{"compound": "delafossite silver indium oxide", "system": "+1.2% uniaxial strain along [1-100]", "method": "DFT-HSE06", "calculated lowest direct band-gap energy E_dir [eV]": 2.517, "energy difference ΔE with respect to the unstrained lattice [meV/atom]": 0.951, "σ_uniaxial (tensile > 0) [GPa]": 1.713, "lab value": "unstrained AgInO2 (3-layer polytype, R-3m): smallest direct gap 3.0 eV (powder, diffuse reflectance)"}
{"compound": "orthorhombic ordered Cs₀.₅Rb₀.₅PbCl₃", "space_group": "#31", "method": "PET-OMat-S+D3(BJ) (machine-learned potential)", "volume [Å³ per atom]": 32.1}
{"compound": "triclinic scandium dioxide", "space_group": "#2", "system": "+1% uniaxial strain along [001]", "method": "DFT-PBEsol", "volume [Å³ per atom]": 10.8}
{"compound": "tetragonal Mo₂NbPt", "space_group": "#123", "method": "DFT-HSE06", "calculated band-gap energy [eV]": 0.00}
{"compound": "TiSi3C4", "space_group": "Pmm2", "method": "SevenNet-l3i5 (machine-learned potential)", "formation enthalpy [eV atom⁻¹]": -0.23}
{"compound": "monoclinic ClLaPbS₂", "space_group": "#11", "method": "DFT-r2SCAN", "volume [Å³ per atom]": 34.3}
{"compound": "BeHgS2", "space_group": "P-4m2", "method": "DFT (LDA)", "bulk modulus B_0 [GPa]": 82}
{"compound": "rhombohedral LaO₆Sc₃", "space_group": "#148", "method": "DFT-HSE06", "calculated band-gap energy [eV]": 5.60}
{"compound": "In3GaBi4", "space_group": "P-43m", "method": "DFT-r2SCAN", "electronic DOS in a window of about ±0.2 eV centered on the Fermi energy [states/eV per atom]": 0.090}
{"compound": "orthorhombic NbTa₂W₃", "space_group": "#38", "method": "DFT-r2SCAN", "electronic DOS in a window of about ±0.2 eV centered on the Fermi energy [states/eV per atom]": 0.705, "direction-averaged Drude plasma frequency [eV]": 6.997, "directionally averaged resistivity–mean free path product [10⁻¹⁶ Ω m²]": 7.371}
{"compound": "SrZrPd2", "space_group": "P4/mmm", "method": "DFT-HSE06", "single-crystal elastic constant C33 [GPa]": 130.2, "single-crystal elastic constant C44 [GPa]": 20.46, "polycrystalline Poisson's ratio ν (Hill average)": 0.315, "aggregate compressional wave velocity V_P [km/s]": 3.999, "S-wave velocity of the polycrystalline material [km/s]": 2.078, "Debye temperature Θ_D from the average sound velocity [K]": 246.3}
{"compound": "NbVC", "space_group": "P21/m", "method": "GAM", "electronic DOS in a window of about ±0.2 eV centered on the Fermi energy [states/eV per atom]": 0.539}
{"compound": "tetragonal CdGeSe₄Zn", "space_group": "#82", "method": "DFT-r2SCAN", "total (electronic + ionic) dielectric constant": 10.2}
{"compound": "tetragonal Au₂CuIn", "space_group": "#139", "method": "PET-OMat-S (machine-learned potential)", "Voigt–Reuss–Hill shear modulus [GPa]": 12.51, "isotropic Young's modulus in the Voigt–Reuss–Hill (VRH) scheme [GPa]": 36.11, "single-crystal elastic constant C11 [GPa]": 115.6, "single-crystal elastic constant C12 [GPa]": 99.77, "single-crystal elastic constant C13 [GPa]": 99.41, "single-crystal elastic constant C33 [GPa]": 114.9}
{"compound": "trigonal Al₃As₂P", "space_group": "#156", "method": "DFT (LDA)", "directionally averaged hole effective mass (harmonic mean) [m_e]": 0.278}
{"compound": "epsilon-Ti2N", "space_group": "P42/mnm", "method": "MACE-MPA-0 (machine-learned potential)", "volume [Å³ per atom]": 12.3, "lab value": "volume 12.37 Å³/atom (diffraction)"}